Computed values

* AgPS (space group Pnma), at 3 GPa: LDA density of states within about 0.4 eV of the Fermi level 0.076 states/eV per atom
* Hf₄SSe (space group P6̄m2): r²SCAN volume 20.1 Å³/atom
* BeMg₂Te₃ (space group Cc): r2SCAN-L volume 29.3 Å³/atom
* AlGaIn₄N₆ (space group Pm), -1% strain applied along the [100] axis: GGA-PBEsol energy relative to the unstrained cell 0.777 meV/atom, uniaxial stress, positive in tension -1.788 GPa
* Na2YAgIBr5 (space group P1): GGA-PBEsol electron effective mass 0.40 m_e
* AuClF₂Rb (space group C2/m): PET-MAD-S 1.6 (machine-learned potential) (remark: doubtful: it relaxed to a cell whose proportions differ from the given one's by over 8%) elastic Debye temperature 124.4 K
* TiSiC2 (space group P63mc): LAK hole mass (harmonic mean over directions) 0.735 m_e
* Ca₂S₂Se₂Sn (space group Pbam): HSE highest zone-centre vibration of the computed cell 305.7 cm⁻¹, energy of mixing from Ca2SnS4 and Ca2SnSe4 in the Pbam structure -25.70 meV/atom
* CaHgBr2 (space group R-3m): r²SCAN lattice constant a 4.202 Å, lattice constant c 32.96 Å, density 3.960 g/cm³, mean distance to the nearest neighbour 3.150 Å
* AuCu₃I₄ (space group P4̄3m): PBEsol+SOC (remark: doubtful: it includes the strain energy of another functional's geometry) formation energy -0.19 eV/atom
* Cs2SCl4IBr (space group I4mm): GW (G0W0@HSE06) computed band gap 3.53 eV
* Al₂AsGaP₂ (space group Imm2): r²SCAN volume 21.2 Å³/atom
* Bi₂GaIn₂P (space group P3m1): PET-OMat-S (machine-learned potential) bulk modulus 38 GPa
* BaMg₃O₄ (space group Pm3̄m): vdW-DF2 computed band gap 0.29 eV
* Ag₃FO₄S (space group P4̄3m), -1% strain applied along the [110] axis: GGA-PBEsol energy relative to the unstrained cell 0.045 meV/atom, uniaxial stress, positive in tension -0.084 GPa
* CsAgS (space group P63/mmc), on the lattice of RbAgS: r2SCAN0 computed band gap 2.74 eV
* Br₂FLa (space group P6₃/mmc), +1.5% strain applied along the [112̄0] axis: r2SCAN+D3(BJ) volume 27.1 Å³/atom
* CaTiO₃ (calcium titanium trioxide) (space group Imma): LDA volume 10.8 Å³/atom [lab value: CaTiO3 (Pnma): volume = 11.18 Å³/atom (298 K, diffraction)]
* Bi₄MgO₈ (space group P1̄), -1% equibiaxial strain in (001): r2SCAN+D3(BJ)-ATM volume 14.9 Å³/atom
* Na4AgI5 (space group Immm): rev-vdW-DF2 formation energy -1.29 eV/atom
* Cd₃SeTe₅Zn₃ (space group P3m1), +3% strain applied along the [0001] axis: Stillinger-Weber (force field) energy relative to the unstrained cell 5.607 meV/atom, uniaxial stress, positive in tension 2.022 GPa
* TaNb3B4 (space group Cm): GGA-PBEsol volume 11.2 Å³/atom
* Ta2GaC (space group R3m): GGA-PBEsol lowest optical phonon at the zone centre (negative if imaginary) 110.7 cm⁻¹, resistivity from phonons at 300 K (in the basal plane) 11.69 μΩ cm, resistivity from phonons at 300 K (along c) 62.37 μΩ cm, electron-phonon coupling constant λ 0.385, electrons' mean free path at 300 K 8.545 nm
* Ba₃Cu₆MgZn₂ (space group C2/m): r²SCAN (remark: doubtful) density of states within about 0.4 eV of the Fermi level 0.496 states/eV per atom